* TiCuAl (P3m1): PBE lattice constant a 2.781 Å, lattice constant c 6.718 Å, density 5.106 g/cm³, mean distance to the nearest neighbour 2.687 Å
* BaSrHgAs2 (#156), uniaxially strained by +1.5% along [1-100]: PBEsol lattice constant a 4.650 Å, lattice constant c 8.060 Å, density 6.399 g/cm³, mean distance to the nearest neighbour 2.990 Å, shortest distance from Sr to its first shell of neighbours 3.044 Å, longest distance from Sr to its first shell of neighbours 3.680 Å
* WCr2Si6 (C222): PBEsol lattice constant a 4.473 Å, lattice constant b 7.699 Å, lattice constant c 6.406 Å, density 6.870 g/cm³, mean distance to the nearest neighbour 2.463 Å, shortest distance from W to its first shell of neighbours 2.545 Å
* ordered Sn0.25Ge0.375Si0.375 (#156), pressurized to 2 GPa: PBEsol lattice constant a 4.046 Å, lattice constant c 13.36 Å, density 4.729 g/cm³, mean distance to the nearest neighbour 2.455 Å, shortest distance from Si to its first shell of neighbours 2.391 Å, longest distance from Si to its first shell of neighbours 2.583 Å
* ordered W0.25Mo0.75Te2 (#44): rVV10 lattice constant a 3.599 Å, lattice constant b 28.47 Å, lattice constant c 6.233 Å, density 7.762 g/cm³, mean distance to the nearest neighbour 2.765 Å, shortest distance from W to its first shell of neighbours 2.765 Å
* Ba3ZrTi2O9 (#123): PBEsol lattice constant a 4.070 Å, lattice constant c 12.11 Å, density 6.149 g/cm³, mean distance to the nearest neighbour 2.164 Å
* ZrTa3WC5 (Cm), +1.5% biaxial strain in the (010) plane: PBEsol lattice constant a 10.62 Å, lattice constant b 3.122 Å, lattice constant c 7.853 Å, density 12.86 g/cm³, mean distance to the nearest neighbour 2.207 Å, shortest distance from C to its first shell of neighbours 2.184 Å
* LiCuIn2Se4 (I-4), -1% biaxial strain in the (001) plane: PBEsol lattice constant a 5.772 Å, lattice constant c 11.86 Å, density 5.176 g/cm³, mean distance to the nearest neighbour 2.461 Å, shortest distance from In to its first shell of neighbours 2.599 Å, longest distance from In to its first shell of neighbours 2.601 Å
* VCr3F12 (#139): PBE+U lattice constant a 7.783 Å, lattice constant c 7.816 Å
* HfZrSi2O8 (I-4m2): PBE lattice constant a 6.661 Å, lattice constant c 6.019 Å, density 5.644 g/cm³, mean distance to the nearest neighbour 1.723 Å, shortest distance from Zr to its first shell of neighbours 2.149 Å, longest distance from Zr to its first shell of neighbours 2.284 Å
* RbNiBiF6 (#74): PBE+U lattice constant a 7.765 Å, lattice constant b 8.302 Å, lattice constant c 10.79 Å
* CoNi2GeAl2 (#99), uniaxially strained by +1.2% along [110]: PBE lattice constant a 2.925 Å, lattice constant c 8.604 Å, density 6.835 g/cm³, mean distance to the nearest neighbour 2.493 Å, shortest distance from Ni to its first shell of neighbours 2.499 Å, longest distance from Ni to its first shell of neighbours 2.925 Å
* Nb2Si3C5 (R3m): PBEsol lattice constant a 3.167 Å, lattice constant c 40.55 Å, density 4.670 g/cm³, mean distance to the nearest neighbour 1.946 Å
* NbWS4, nanosheet: PBEsol lattice constant a 3.231 Å, lattice constant b 5.609 Å, mean distance to the nearest neighbour 2.411 Å, height between the outermost atoms 3.132 Å
* ScInBi2O6 (#146): r²SCAN lattice constant a 5.809 Å, lattice constant c 14.54 Å, density 7.901 g/cm³, mean distance to the nearest neighbour 2.132 Å, shortest distance from O to its first shell of neighbours 2.067 Å, longest distance from O to its first shell of neighbours 2.543 Å
* Sr6Ru2ZnO12 (#12), +1.2% (001) biaxial strain: PBEsol lattice constant a 16.63 Å, lattice constant b 5.540 Å, lattice constant c 6.842 Å, density 5.677 g/cm³, mean distance to the nearest neighbour 2.091 Å, shortest distance from Sr to its first shell of neighbours 2.380 Å
* MgZnO2 (Pmmn): PBEsol lattice constant a 3.008 Å, lattice constant b 4.241 Å, lattice constant c 5.987 Å, density 5.292 g/cm³, mean distance to the nearest neighbour 2.105 Å, shortest distance from Zn to its first shell of neighbours 2.120 Å
* WC-type zirconium monotelluride, +1.5% (0001) biaxial strain: PBE lattice constant a 3.842 Å, lattice constant c 3.831 Å, density 7.420 g/cm³, mean distance to the nearest neighbour 2.931 Å, shortest distance from Zr to its first shell of neighbours 2.931 Å, longest distance from Zr to its first shell of neighbours 2.931 Å [lab value: unstrained ZrTe (P-6m2): a = 3.764, c = 3.86 Å (295 K, powder X-ray diffraction)]
* ordered In0.5Ga1.5O3 (#8), +1% (010) biaxial strain: PBEsol lattice constant a 12.72 Å, lattice constant b 3.121 Å, lattice constant c 6.001 Å, density 6.005 g/cm³, mean distance to the nearest neighbour 1.895 Å, shortest distance from In to its first shell of neighbours 2.111 Å
* AlBN2 (#156), +3% (0001) biaxial strain: r²SCAN lattice constant a 2.926 Å, lattice constant c 18.53 Å, density 3.180 g/cm³, mean distance to the nearest neighbour 1.678 Å, shortest distance from N to its first shell of neighbours 1.512 Å, longest distance from N to its first shell of neighbours 1.887 Å
* Zr3GeO8 (#71), uniaxially strained by +1% along [010]: PBE lattice constant a 6.368 Å, lattice constant b 6.856 Å, lattice constant c 6.793 Å, density 5.311 g/cm³, mean distance to the nearest neighbour 2.007 Å, shortest distance from Zr to its first shell of neighbours 2.061 Å
* SnSi2Ge3 (#8), chemically ordered, Imm2: PBE lattice constant a 7.107 Å, lattice constant b 12.28 Å, lattice constant c 4.093 Å, density 4.466 g/cm³, mean distance to the nearest neighbour 2.462 Å
* ScPb2NbO6 (Amm2), -1% biaxial strain in the (100) plane: PBE lattice constant a 8.165 Å, lattice constant b 5.830 Å, lattice constant c 5.963 Å, density 7.583 g/cm³, mean distance to the nearest neighbour 2.044 Å, shortest distance from Pb to its first shell of neighbours 2.413 Å
* beta-zinc pyrovanadate (#12), +2% (010) biaxial strain: PBEsol lattice constant a 6.566 Å, lattice constant b 8.280 Å, lattice constant c 5.083 Å, density 4.272 g/cm³, mean distance to the nearest neighbour 1.768 Å, shortest distance from Zn to its first shell of neighbours 1.992 Å